DFT results

SrFeScO4 (P-1, No. 2) | r2SCAN+U+rVV10 | V/N 13.6 Å^3/atom
MgAl2SnP4 (I-4) | r2SCANh | V/N 22.4 Å^3/atom
Be3Nb2S6 (Pm, No. 6) | r²SCAN | V/N 16.0 Å^3/atom
Y3MnTe6 (R3) | PBE | V/N 33.5 Å^3/atom
Mg13TlPb5 (P4/mmm, No. 123) | r²SCAN | V/N 25.8 Å^3/atom
chalcopyrite In0.5Al0.5As (I-42d, No. 122) | r²SCAN | V/N 25.4 Å^3/atom
Ti5Os3Cu4 (P4/mmm) | PBE | V/N 14.1 Å^3/atom
LiMnAs (P4/nmm) | r²SCAN | V/N 18.2 Å^3/atom [experimental value: volume = 18.72 Å³/atom (diffraction)]
B2O3 (Fmm2, No. 42) | r²SCAN | V/N 10.3 Å^3/atom [experimental value: B2O3 (P3121): volume = 9.05 Å³/atom (diffraction)]
Cs2CoO3 (C2/m) | r2SCAN+U | V/N 22.2 Å^3/atom
BaBeSbH (P3m1, No. 156) | PBE | V/N 21.4 Å^3/atom
LuBi2O4I (P4/mmm, No. 123) | r²SCAN | V/N 18.2 Å^3/atom [experimental value: volume = 17.89 Å³/atom (diffraction)]
Cu4B12S7 (I2_12_12_1, No. 24) | r2SCANh | V/N 12.8 Å^3/atom
Ac3Au3As4 (I-43d, No. 220) | r2SCAN+rVV10 | V/N 25.3 Å^3/atom
K2MnS2 (Ibam, No. 72) | r2SCAN+rVV10 | V/N 26.1 Å^3/atom [experimental value: volume = 27.06 Å³/atom (diffraction)]
Fe4Pt9Au3 (P4/mmm, No. 123) | r²SCAN | V/N 15.1 Å^3/atom
Lu2ZnTiO6 (R3, No. 146) | r²SCAN | V/N 11.9 Å^3/atom
MnFe3Si2 (P-3m1, No. 164) | r²SCAN | V/N 11.8 Å^3/atom
MnHPO3 (R-3) | r2SCAN+U | V/N 12.0 Å^3/atom [experimental value: MnHPO3 (P21/c): volume = 11.80 Å³/atom (diffraction)]
RbCuHgF6 (Imma, No. 74) | r²SCAN | V/N 15.4 Å^3/atom
LiNO3·3H2O (Cmcm, No. 63) | r2SCAN+D4 | V/N 8.8 Å^3/atom [experimental value: volume = 9.26 Å³/atom (diffraction)]
Li4SnO4 (C2/m, No. 12) | r²SCAN | V/N 10.8 Å^3/atom
TaW3B4 (Pm, No. 6) | r²SCAN | V/N 10.5 Å^3/atom
Ba2MnFeO6 (Cc, No. 9) | r2SCAN+U | V/N 13.0 Å^3/atom